DFT results

Within r2SCAN, Li4Mg24Zn8Hf3O40 (P1) is found to have a V/N of 9.8 Å3/atom. Within HSE06, orthorhombic GaAl3SbAs3 (Pmm2) is found to have a V/N of 24.4 Å3/atom. tetragonal CuPdVO6 (P42nm) was studied in r2SCAN, where its V/N equals 9.9 Å3/atom. Within PBE0, Cs3VMo2(SO4)6 (P-3) is found to have a V/N of 16.1 Å3/atom. Mg2In12Sn10PTe23 (Imm2) was studied in r2SCAN, where its V/N equals 30.5 Å3/atom. Within r2SCAN, rhombohedral In2Zr6P3S6 (R-3) is found to have a V/N of 22.1 Å3/atom. rhombohedral Na3CuSe2 (R-3c) was studied in r2SCAN, where its V/N equals 24.9 Å3/atom. monoclinic Zr3Tl2B4 (C2/m) was studied in r2SCAN, where its V/N equals 14.8 Å3/atom. Within r2SCAN, tetragonal Hf2TaC3 (I4/mmm) is found to have a V/N of 12.0 Å3/atom. Within r2SCAN, tetragonal Li2Co3Al4 (I4/mmm) is found to have a V/N of 13.0 Å3/atom. Measurements on SrGe2 (P-3m1) find a volume of 25.11 Å³/atom (diffraction). Within r2SCAN+rVV10, trigonal SrGe2 (P-3m1) is found to have a V/N of 25.0 Å3/atom. Within HSE06, monoclinic Cs2TiW2TeO12 (C2/m) is found to have a V/N of 14.8 Å3/atom. orthorhombic SrCaHf2O6 (Pmn21) was studied in r2SCAN+rVV10, where its V/N equals 13.1 Å3/atom. cubic ScPd2Cd (Fm-3m) was studied in r2SCAN, where its V/N equals 17.2 Å3/atom. CaRh3Ge2 (Imma) was studied in r2SCAN, where its V/N equals 16.9 Å3/atom. Within r2SCAN, monoclinic CaHf4N6 (P2/m) is found to have a V/N of 13.7 Å3/atom. 4H-GaSb was studied in r2SCAN, where its V/N equals 28.8 Å3/atom. In experiments on TlInSe2 (I4/mcm), the volume is 27.90 Å³/atom (diffraction). Within r2SCAN+rVV10, rhombohedral TlInSe2 (R-3m) is found to have a V/N of 26.7 Å3/atom. rhombohedral MgGe2W3O12 (R-3c) was studied in r2SCAN, where its V/N equals 15.5 Å3/atom. tetragonal MgZn2BeO4 (I-42m) was studied in r2SCAN, where its V/N equals 10.4 Å3/atom. Mg4Pd7Bi (P4/nmm) was studied in PBEsol, where its V/N equals 16.7 Å3/atom. Within r2SCAN+rVV10, rhombohedral Ba2CaCu2Si2 (R-3m) (ISPIN = 1) is found to have a V/N of 28.4 Å3/atom. Within r2SCAN+rVV10, orthorhombic LiAlTe2 (Pna21) is found to have a V/N of 29.8 Å3/atom. Experiment gives Sr8Fe8O23 (I4/mmm) a volume of 11.79 Å³/atom (diffraction). Within r2SCAN, tetragonal Sr8Fe8O23 is found to have a V/N of 11.6 Å3/atom.